Zr5Sn3 (P63/mcm): calculated and measured properties

Lattice constant a: calculated: DFT-LDA 8.376 Å; GGA-PBE 8.535 Å; r2SCANh 8.508 Å; BEEF-vdW 8.552 Å; r2SCAN+rVV10 8.496 Å; vdW-DF-cx 8.452 Å; HSE06+D3 8.361 Å; r2SCAN0 8.487 Å; optB86b-vdW 8.483 Å; HSE06 hybrid DFT 8.48 Å; PBE0 8.49 Å; GGA-PBEsol 8.438 Å; r2SCAN meta-GGA 8.521 Å; RPBE 8.596 Å | lab: 8.46 Å (D8_8 type, single crystal, X-ray diffraction)
Lattice constant c: calculated: revPBE+D3 5.691 Å; r2SCAN+rVV10 5.773 Å; GGA-PBEsol 5.727 Å; DFT-LDA 5.678 Å; revPBE 5.834 Å; GGA-PBE 5.802 Å; BEEF-vdW 5.807 Å; r2SCAN meta-GGA 5.8 Å; HSE06+D3 5.66 Å; r2SCANh 5.78 Å; r2SCAN+D4 5.782 Å; PBE0 5.766 Å; HSE06 hybrid DFT 5.772 Å; optB86b-vdW 5.758 Å | lab: 5.78 Å (D8_8 type, single crystal, X-ray diffraction)
Formation energy: calculated: GGA-PBE -0.566 eV/atom; PBE+D3 -0.62 eV/atom; LAK -0.546 eV/atom; PBE0 -0.682 eV/atom; r2SCAN meta-GGA -0.633 eV/atom; revPBE -0.541 eV/atom; vdW-DF2 -0.325 eV/atom; r2SCAN0 -0.71 eV/atom; MACE-MPA-0 (machine-learned potential) -0.57 eV/atom; MACE-MPA-0 (a learned potential that was trained on PBE), at its own relaxed structure and not DFT's -0.57 eV/atom; HSE06 hybrid DFT -0.678 eV/atom; optB86b-vdW -0.6 eV/atom; DFT-LDA -0.637 eV/atom; GGA-PBEsol -0.635 eV/atom | lab: -570 kJ/mol, or -0.738 eV per atom (formation enthalpy); -569.6 kJ/mol, or -0.7379 eV/atom (formation enthalpy, direct synthesis calorimetry)
Band gap: calculated: r2SCAN meta-GGA 0.00 eV; PW91 0.00 eV; BLYP 0.00 eV; MS2 0.00 eV; r2SCAN+rVV10 0.00 eV; GGA-PBE 0.00 eV; GGA-PBEsol 0.00 eV; LDA (VWN) 0.00 eV; DFT-LDA 0.00 eV | lab: 0 eV (a metal, no gap)